Calculations on Hf₂AsP (space group R-3m) with LDA yield a mean density of states in a window of roughly ±0.2 eV centred on EF of 0.396 states/eV per atom and a mean Fermi velocity ⟨vF⟩ of 5.713 10⁵ m/s.

Calculations on Mg substituting for Zn in BaIrNiZn (space group R3m) (1 in 8) with PBEsol yield a substitutional energy of 0.6 eV.

With TM, we obtain for a Ba_Sr center in SrPd₃Au₂ (space group P6/mmm) (on 1 of 6 sublattice sites) a mean density of states in a window of roughly ±0.4 eV centred on EF of 0.596 states/eV per atom.

With HSE06, we obtain for a Mo_W center (next to 2 Se and 4 Te) in a sheet of W₂SeTe₃ (on 1 of 12 sublattice sites) (remark: doubtful: it includes the strain energy of another functional's geometry) a substitutional energy of -0.6 eV.

Calculations on Pd₄Cu₃In₂ (space group C2/m) with r2SCAN yield an average bond length from In to its 12 closest atoms of 2.781 Å.

Calculations on a Li_Ga center (site 2 of 3) in Ca₂Zn₃Ga₄Si (space group C222) (on 1 of 12 sublattice sites) with PBEsol yield a mean density of states in a window of roughly ±0.4 eV centred on EF of 0.293 states/eV per atom.

Calculations on a neutral Be vacancy in KBe4As3 (space group P4/mmm) (32-atom cell, from the pure elements) with PBEsol+D3 (remark: doubtful: it includes the strain energy of another functional's geometry) yield a formation enthalpy of 0.9 eV.

With r2SCAN, we obtain for IrAu₅ (space group P-1) a net magnetization of 0.1 μB per atom.

Calculations on the (311) surface of fcc Ir (space group Fm-3m) (3.5 Å film) with v2-sregTM yield a calculated energy band gap of 0.0 eV. Experimentally, bulk Ir (Fm-3m) has a band gap of 0 eV (a metal, no gap).

With r²SCAN+rVV10, we obtain for a neutral Ga vacancy (5-fold site) in SrZnGa2Sn (space group Imm2) (25-atom cell) a mean density of states in a window of roughly ±0.4 eV centred on EF of 0.291 states/eV per atom.

Calculations on the (010) surface of Na3SbCo2O6 (space group C2/m) (9.1 Å film) with PBEsol yield a surface energy σ of 0.7 J/m^2.

With r2SCAN, we obtain for a V_O× center (site 4 of 6) in ScZn₃InO₆ (space group R3m) (33-atom supercell, referenced to the pure elements) a formation enthalpy of 6.3 eV.

Calculations on a Ba_Sr center in SrLa₂SnO₆ (space group R-3) (on 1 of 4 sublattice sites) with PBEsol+D3 yield a calculated widest gap in the density of states around EF of 3.518 eV and a calculated electronic gap between occupied and empty levels of 3.518 eV.

With rev-vdW-DF2, we obtain for Pd3B (space group Pnma) a mean density of states in a window of roughly ±0.4 eV centred on EF of 0.391 states/eV per atom.

Calculations on a neutral N vacancy (site 3 of 6) in Zr2Ti3CrN6 (space group Amm2) (24-atom cell) with r2SCAN yield a mean density of states in a window of roughly ±0.4 eV centred on EF of 0.365 states/eV per atom, a spin polarization around the Fermi energy of -0.51 %, a net spin magnetic moment per cell of 5.499 μ_B and a highest spin moment of any atom of 2.866 μ_B.

Calculations on Fe2Pd6Au (space group Fmmm) with PBEsol yield an E_form of -0.1 eV/atom.

Calculations on a two-dimensional structure of ScBi₂SbTe₆ (space group Pm) (1L nanosheet) with LDA (remark: doubtful) yield an E_vac − E_CBM of 4.7 eV.

Calculations on the (11-20) surface of SrAgBi (space group P63mc) (7.3 Å film) with HSE06 (remark: doubtful: it includes the strain energy of another functional's geometry) yield a surface energy σ of 0.6 J/m^2.

Calculations on a (100) slab of Zr₂Ge (space group P4/nmm) (9.8 Å thick) with LDA yield a mean density of states in a window of roughly ±0.2 eV centred on EF of 1.184 states/eV per atom.

Calculations on a Cr_Hg center in cinnabar (HgS) (space group P3₂21) (on 1 of 12 sublattice sites) with HISS yield a calculated widest gap in the density of states around EF of 2.182 eV, a calculated electronic gap between occupied and empty levels of 2.182 eV, a net spin magnetic moment per cell of 4 μ_B and a highest spin moment of any atom of 3.586 μ_B. Experiment gives undoped HgS (P3121) a band gap of 2.0 eV (red form).

Calculations on Pt₂Ni₅Al₇ (space group P2/m) with BEEF-vdW yield a mean density of states in a window of roughly ±0.4 eV centred on EF of 0.410 states/eV per atom.

With r2SCAN, we obtain for a Ni_Fe× center (next to 3 Fe, 8 Ni and 1 Pd) in Fe₄PdNi₇ (space group P-1) (24 atoms/cell) an avg. 1NN radial relaxation around the defect (+ outward, − inward) of -0.009 Å and a greatest distance moved by any host atom of 0.085 Å.

With r2SCAN, we obtain for the (100) surface of NbCu2 (space group I4/mmm) (5.4 Å film) a surface energy σ of 2.3 J/m^2.

Calculations on KZnAsO₄ (space group C2) with HSE06 yield a lattice parameter a of 5.593 Å, a c-axis length of 7.848 Å, a mass per unit volume of 3.293 g/cm³, a nearest-neighbor distance averaged over all atoms of 1.873 Å and an average bond length from Zn to its 4 closest atoms of 1.965 Å.